First-principles data

compound & space group & system & theory & remark & result & experimental value \\
\hline
CaNb2O6 & Pbcn & - & optB88-vdW & - & calculated lowest direct bandgap 3.82 eV & - \\
KCN & Pmmn & - & revTPSS & - & calculated lowest direct bandgap 5.83 eV & - \\
chalcopyrite ZnSnAs2 & - & - & r²SCANh & - & G_iso 36.9 GPa; Young's modulus of a randomly oriented polycrystal 93.0 GPa; polycrystalline Poisson's ratio ν 0.259; C11 96.3 GPa; C12 47.9 GPa; C13 47.7 GPa & Young's modulus 97.7 GPa \\
HgSO4 & Pmn21 & - & r2SCAN meta-GGA & - & ΔH_f -1.1 eV atom⁻¹ & formation enthalpy -704.2 kJ/mol, or -1.216 eV/atom (orthorhombic, 298 K) \\
LiN3 & C2/m & - & r2SCAN meta-GGA & - & C33 151 GPa; C44 3.3 GPa; C66 21.7 GPa & - \\
Mn3Ta2O8 & I41/a & - & HSE06+D3 & D3 may have made this false & lattice parameter a 11.157 Å; unit cell dimension c 9.738 Å & a = 11.273 Å (tetragonal anion-deficient fluorite-related, 300 K, powder neutron diffraction) \\
rock-salt KBr & - & - & revPBE & - & G_iso 6.41 GPa; Young's modulus of a randomly oriented polycrystal 16.0 GPa; polycrystalline Poisson's ratio ν 0.248; C11 22.1 GPa; C12 4.8 GPa; C13 4.8 GPa & shear modulus 7.86 GPa (rock salt, 300 K, Hill average of single-crystal constants, ultrasonic pulse), Young's modulus 27.4 GPa, Poisson's ratio 0.282 (isotropic average of measured elastic constants), C11 40.9 GPa (3 K, ultrasonic pulse-echo overlap), C12 5.6 GPa (single crystal, extrapolated to 0 K) \\
alpha-MnSO4 & - & - & optB88-vdW & in its own antiferromagnetic order & net magnetization 0.0 μB per atom & - \\
CaTa2O6 & Pnma & - & HSE06, corrected for spin-orbit coupling & - & calculated band gap 5.1 eV & CaTa2O6 (phase not stated): band gap 4.0 eV \\
beta-LiGaO2 & - & using the r²SCAN-relaxed structure & DD-r²SCANH with spin-orbit coupling & - & calculated lowest direct bandgap 6.84 eV & band gap 5.6 eV (powder, optical band gap) \\
strontium hexaferrite (SrFe12O19) & - & - & r2SCAN meta-GGA & - & calculated band gap 0.8 eV & smallest direct gap 1.7 eV \\
wurtzite-derived Zn2PN3 & - & - & revPBE & - & lattice parameter a 9.471 Å; cell parameter along the b axis 5.537 Å; unit cell dimension c 5.012 Å & a = 9.418, b = 5.44, c = 4.948 Å (powder X-ray diffraction, on the paper's own axes) \\
low-BaSi2O5 & - & - & HSE06 hybrid DFT & - & ΔH_f -3.1 eV atom⁻¹ & formation enthalpy -609 kcal/mol (298 K) \\
GdB6 & Pm-3m & - & LAK & - & ΔH_f -0.5 eV atom⁻¹ & - \\
Bi4Ge3O12 & I-43d & - & SCAN & - & C33 125 GPa; C44 43.8 GPa; C66 43.8 GPa & C44 43.6 GPa (single crystal, 298 K) \\
C15 ZrZn2 & - & - & BLYP & - & atomic volume 18 Å³ per atom & volume 16.86 Å³/atom (diffraction) \\
Li3NiCoMnO6 & C2 & - & HSEsol & - & highest Γ phonon frequency (with NAC) 730 1/cm & - \\
GdSi & Pnma & - & r²SCAN+D3 & - & ΔH_f -0.9 eV atom⁻¹ & - \\
tetragonal WSi2 & I4/mmm & - & AM05 & - & C33 578 GPa; C44 218 GPa; C66 220 GPa & C33 552.3 GPa, C44 211.6 GPa, C66 217.5 GPa \\
CeRu2Si2 & I4/mmm & - & OFR2 & - & net magnetization 0.0 μB per atom & - \\
corundum-type Mg4Nb2O9 & - & - & PBE0 & - & lattice parameter a 5.153 Å; unit cell dimension c 13.987 Å & a = 5.161, c = 14.028 Å (diffraction) \\
rutile MgF2 & - & - & r²SCAN0 & - & calculated lowest direct bandgap 10.97 eV & band gap 12.4 eV (reflectance) \\
cubic BaTiO3 & Pm-3m & - & rVV10 & - & B_0 166 GPa & bulk modulus 200 GPa (cubic perovskite) \\
PdSe & P42/mbc & - & PBE+D3 & - & ΔH_f -0.3 eV atom⁻¹ & - \\